{"formula": "InAl4NP4", "sg": "R3m", "xc": "DFT-PBEsol", "energy of formation [eV per atom]": -0.4}
{"formula": "Pt2Ni3AgAl6", "sg": "Amm2", "xc": "DFT-r2SCAN", "volume [Å³ per atom]": 13}
{"formula": "PdTeSe", "sg": "Pmn21", "xc": "PET-OMat-S (machine-learned potential)", "volume [Å³ per atom]": 24}
{"formula": "PtFeP2", "sg": "P21/m", "xc": "DFT-PBEsol", "density of states within about 0.2 eV of the Fermi level [states/eV per atom]": 0.553, "spin polarisation near the Fermi level [%]": 6.37, "largest spin moment on one atom [μB]": 0.107}
{"formula": "HfZr2Cu", "sg": "P4/mmm", "xc": "DFT (LDA)", "elastic constant C33 [GPa]": 168.0, "elastic constant C44 [GPa]": 74.19, "Poisson's ratio (Hill average)": 0.330, "longitudinal speed of sound in a polycrystal [km/s]": 4.559, "transverse speed of sound in a polycrystal [km/s]": 2.298, "elastic Debye temperature [K]": 289.7}
{"formula": "SbAl4PAs4", "sg": "Imm2", "case": "at 8 GPa", "xc": "DFT-HSE06", "density of states within about 0.2 eV of the Fermi level [states/eV per atom]": 0.191}
{"formula": "TaZnPd6", "sg": "P-6m2", "xc": "PET-OMat-S (machine-learned potential)", "energy of formation [eV per atom]": -0.4}
{"formula": "In3GaSe4", "sg": "P3m1", "case": "-1.6% uniaxial strain along [11-20]", "xc": "rev-vdW-DF2", "energy relative to the unstrained cell [meV/atom]": 1.393, "uniaxial stress, positive in tension [GPa]": -0.959}
{"formula": "Cs2PdHg2Cl8", "sg": "C2/m", "xc": "DFT (LDA)", "remark": "doubtful: it includes the strain energy of another functional's geometry", "energy of formation [eV per atom]": -1.2}
{"formula": "Ba2Se3", "sg": "P-1", "xc": "rMS-RPBEl", "energy of formation [eV per atom]": -1.6}
{"formula": "TiCrSb", "sg": "Pnma", "case": "on the lattice of ZrCrSb", "xc": "DFT-r2SCAN", "remark": "doubtful", "net moment [μB per atom]": 0.0}
{"formula": "Sc3O", "sg": "P6322", "case": "+1.5% biaxial strain in the (0001) plane", "xc": "DFT-HSE06", "calculated band gap [eV]": 0.0}
{"formula": "HfTiSe4", "sg": "C2/c", "xc": "PET-OMat-S (machine-learned potential)", "remark": "doubtful: it includes the strain energy of another functional's geometry", "energy of formation [eV per atom]": -1.2}
{"formula": "Pb6CdTe7", "sg": "I4/mmm", "xc": "DFT-PBEsol", "hole mass (harmonic mean over directions) [m_e]": 0.169}
{"formula": "Ta2Nb2Ru5", "sg": "Immm", "xc": "DFT-r2SCAN", "density of states within about 0.2 eV of the Fermi level [states/eV per atom]": 0.814, "shear modulus (Hill average) [GPa]": 93.49, "Young's modulus (Hill average) [GPa]": 249.8, "Poisson's ratio (Hill average)": 0.336, "longitudinal speed of sound in a polycrystal [km/s]": 5.501, "transverse speed of sound in a polycrystal [km/s]": 2.735}
{"formula": "titanite-type CaGe2O5", "sg": "C2/c", "case": "-2.4% biaxial strain in the (100) plane", "xc": "DFT-r2SCAN", "mean electron mass [electron masses]": 0.37}
{"formula": "C18H4F4N4S4", "sg": "P-1", "case": "at 2 GPa", "xc": "rVV10", "hole mass (harmonic mean over directions) [m_e]": 1.479}
{"formula": "Y2Zn17", "sg": "R-3m", "case": "-1.2% biaxial strain in the (0001) plane", "xc": "DFT-PBEsol", "volume [Å³ per atom]": 15, "experiment": "unstrained Y2Zn17 (R-3m): volume = 16.07 Å³/atom (diffraction)"}
{"formula": "MgScAlHfO6", "sg": "R3", "xc": "DFT-HSE06", "mean electron mass [electron masses]": 1.71}
{"formula": "Sr2SnTiO6", "sg": "P4/mmm", "xc": "DFT-PBEsol", "volume [Å³ per atom]": 13}
{"formula": "Cr2Ni2AgAu3", "sg": "Fmmm", "xc": "DFT-r2SCAN", "density [g/cm³]": 12.73, "mean distance to the nearest neighbour [Å]": 2.747, "lattice constant a [Å]": 7.639, "lattice constant b [Å]": 7.898, "lattice constant c [Å]": 7.959, "mean distance from the Ni site to its 12 nearest neighbours [Å]": 2.769}
{"formula": "Zr2NiBiP", "sg": "P63/mmc", "xc": "BLYP", "density of states within about 0.2 eV of the Fermi level [states/eV per atom]": 0.834}
{"formula": "Ti2AlC MAX phase", "sg": "P63/mmc", "xc": "SevenNet-0 (machine-learned potential)", "volume [Å³ per atom]": 14}
{"formula": "WPt5", "sg": "P4/mmm", "xc": "DFT-r2SCAN", "lattice constant a [Å]": 2.764, "lattice constant c [Å]": 12.06, "density [g/cm³]": 20.88, "mean distance to the nearest neighbour [Å]": 2.752, "shortest distance from W to its first shell of neighbours [Å]": 2.739, "longest distance from W to its first shell of neighbours [Å]": 2.764}